Calculated properties

Within PBEsol, Ga7P4As2Sb [Cm] is found to have a volume of 21.9 Å^3/atom. B2NSb [R3m] was studied in r2SCAN (remark: doubtful: it includes the strain energy of another functional's geometry), where its formation energy equals 0.77 eV per atom. Within WC, B2AlP2As [P3m1] is found to have a mh* (harmonic average over directions) of 0.335 m₀. Within PBEsol, HfZr2NbS8 [Pmm2] is found to have a volume of 19.4 Å^3/atom. Within PBE+D3(BJ), TaW2MoS8 [Pmm2] is found to have a formation energy of -1.03 eV per atom. caesium hexafluorobismuthate (CsBiF6) [R-3] (+1% biaxial strain in the (0001) plane) was studied in PET-OMat-S (machine-learned potential), where its volume equals 21.4 Å^3/atom. As measured, unstrained CsBiF6 (R-3) has a volume of 18.78 Å³/atom (diffraction). Within LDA, δ2-molybdenum mononitride (remark: doubtful) is found to have a mean Fermi speed of 3.824 10⁵ m/s, a modulus of elasticity (Hill average) of 372.5 GPa, an elastic tensor component C11 of 609.5 GPa, an elastic tensor component C13 of 268.4 GPa, an elastic tensor component C33 of 636.8 GPa and a VRH Poisson's ratio of 0.340. Ru3Co [Pmm2] was studied in vdW-DF2, where its volume equals 14.2 Å^3/atom. Within PBEsol, ordered TiTa0.5Nb0.5Ru2 [P4/mmm] (+2.4% biaxial strain in the (001) plane, other dimensions held) is found to have a nearest-neighbor distance averaged over all atoms of 2.696 angstrom, a smallest first-neighbour distance of titanium of 2.657 angstrom and a longest Ti bond length in the first coordination shell of 2.715 angstrom. Within PBE, Ni2Cu3 [C2/m] is found to have a lattice parameter along the a axis of 7.966 angstrom, a lattice constant b of 3.595 angstrom, a unit-cell parameter c of 5.642 angstrom, a crystal density of 8.892 g/cm3, a nearest-neighbor distance averaged over all atoms of 2.518 angstrom and a lattice parameter β (conventional cell) of 134.6 deg. Within MACE-MPA-0 (machine-learned potential), Ag6InSn [P4/mmm] is found to have a softest optical mode frequency at q = 0 (negative if unstable) of 55.49 cm⁻¹. ZrNiGe2Si2 [C2] (on the lattice of TiNiGe2Si2) was studied in LDA, where its electronic density of states near the Fermi level (within about 0.2 eV) equals 0.468 states/eV per atom. NiAu [C2/m] (-3% biaxial strain in the (100) plane) was studied in PBEsol, where its longest Ni bond length in the first coordination shell equals 2.695 angstrom and its strain perpendicular to the (100) plane equals 3.274 %. cubic antiperovskite Cu3PdN (+1.5% biaxial strain in the (110) plane) was studied in PBE, where its volume equals 11.9 Å^3/atom. Within PET-OMat-S (machine-learned potential), VNbO4 [I-4m2] is found to have a volume of 12.9 Å^3/atom. SnGe3HfSiN8 [Pm] was studied in PBE, where its conduction-band effective mass equals 0.27 m₀. Within PBE, Ta2F [Fmmm] is found to have a calculated bandgap of 0.00 eV. Within PBE, Hf2CoNi3Si4 [C222] (-1.5% biaxial strain in the (100) plane) is found to have a volume of 13.4 Å^3/atom. Within PBE, ordered GaSb0.5As0.5 [Pmm2] (+2% biaxial strain in the (001) plane) is found to have a lattice parameter along the a axis of 4.322 angstrom, a lattice constant b of 13.01 angstrom, a unit-cell parameter c of 5.852 angstrom, a crystal density of 5.090 g/cm3, a nearest-neighbor distance averaged over all atoms of 2.568 angstrom and a smallest first-neighbour distance of gallium of 2.514 angstrom. Within r2SCAN, ordered Hg0.5Zn0.5S [P6_3mc] is found to have a lattice parameter along the a axis of 3.968 angstrom, a unit-cell parameter c of 13.26 angstrom, a crystal density of 6.062 g/cm3, a nearest-neighbor distance averaged over all atoms of 2.388 angstrom, a smallest first-neighbour distance of zinc of 2.319 angstrom and a longest Zn bond length in the first coordination shell of 2.397 angstrom. VReO3F2 [Cmcm] was studied in PBE+U, where its total magnetic moment per atom equals 0.29 μB per atom. Within r2SCAN, Hf3Nb3C4 [P3m1] (at 7.5 GPa) is found to have a lattice parameter along the a axis of 3.188 angstrom, a unit-cell parameter c of 15.56 angstrom, a crystal density of 10.45 g/cm3, a nearest-neighbor distance averaged over all atoms of 2.185 angstrom, a smallest first-neighbour distance of carbon of 2.132 angstrom and a longest C bond length in the first coordination shell of 2.311 angstrom. Within PBE, InAlO3 [R32] (-0.75% biaxial strain in the (11-20) plane) is found to have a conduction-band effective mass of 0.26 m₀. Within PBEsol, BaPO3 [P2_1/c] (+3% uniaxial strain along [100], other dimensions held) is found to have a nearest-neighbor distance averaged over all atoms of 1.777 angstrom, a smallest first-neighbour distance of barium of 2.708 angstrom and a longest Ba bond length in the first coordination shell of 3.008 angstrom.